[DFT-LDA] Mg2As2O7 (space group P21/c, no. 14): volume = 11.0 Å³/atom; vs experiment: Mg2As2O7 (C2/m): volume 11.77 Å³/atom (diffraction)
[RPA, on RPBE's structures] CrB-type NiB(111) slab, sites: 1: adsorption energy of H in the RPA = -0.28 eV, adsorption energy of CO in the RPA = -0.72 eV, adsorption energy of H less that of CO in the RPA = 0.44 eV